Simulation summary

crystal & symmetry & case & lab value & theory & remark & result \\
\hline
CsNaSc2S4 & R-3m & - & - & r²SCAN+rVV10 & - & calculated Eg 1.89 eV \\
AcKO6Sn2 & I-42m & - & - & mBJ & - & calculated Eg (mBJ) 3.19 eV \\
Ag3Rb3Sb2 & R-3m & - & - & r²SCAN & - & D_calc 5.03 g/cm³; E_hull (compound itself excluded from the hull) -30 meV per atom; atomization energy per atom 2.41 eV atom⁻¹ \\
CrLiSe2 & P6_3mc & - & - & HSE06 & - & calculated Eg 1.45 eV \\
As & P-3m1 & - & As (R-3m): cohesive energy 302 kJ/mol (0 K); As (grey, R-3m): density 5.73 g/cm³ (293 K) & r²SCAN & - & D_calc 4.53 g/cm³; atomization energy per atom 2.88 eV atom⁻¹ \\
CsF6HgTl & Pmmm & no spin & - & r²SCAN+rVV10 & - & formation enthalpy -2.09 eV atom⁻¹ \\
KN2NaO6 & R-3 & - & - & Slack's formula on r²SCAN's elastic constants & - & Slack-model lattice thermal conductivity κL at 300 K 0.4 W m⁻¹ K⁻¹ \\
BiCuF6 & P-1 & - & - & r²SCAN & - & maximum local moment m_max 1.18 μ_B; spontaneous magnetization 0.00 T; energy advantage of parallel spin alignment over the best alternative arrangement -40.9 meV per magnetic atom \\
C2CaNNa & Cm & - & - & PBEsol & - & D_calc 2.50 g/cm³ \\
Rb2CuCrCl6 & Fm-3m & - & - & r²SCAN+U & - & D_calc 3.52 g/cm³ \\
AcCl2O2Y & Pmma & - & - & HSE06 & - & calculated minimum direct band gap 6.23 eV \\
NdAuSn & F-43m & - & - & PBE & 4f moments left out & net spin moment 0.00 μB per atom \\
CsNa2Sb & Fm-3m & - & - & HSEsol & - & net spin moment 0.00 μB per atom \\
AgBr2Cs & Cmcm & - & volume 33.86 Å³/atom (diffraction) & r²SCAN+rVV10 & - & mean atomic volume 33.1 Å³ per atom \\
BrCl4Rb2Sb & C2 & - & - & r²SCAN+rVV10 & - & net spin moment 0.00 μB per atom \\
Cl2MnO & Immm & - & - & r²SCAN+rVV10 & - & formation enthalpy -1.34 eV atom⁻¹ \\